Formula	Symmetry	Method	Result	measured
CdV<sub>2</sub>O<sub>6</sub>	C2/m	HSE06	cell volume per atom 14.4 A^3/atom	volume = 12.01 Å³/atom (diffraction)
Bi<sub>2</sub>FeGaO<sub>6</sub>	P1	Boltzmann equation in r²SCAN+U	κ<sub>C</sub>/(κ<sub>P</sub> + κ<sub>C</sub>) at T = 300 K (r2SCAN+U phonon BTE) 28.12 %; mean relative phonon linewidth at 300 K (r2SCAN+U) 6.7 %	-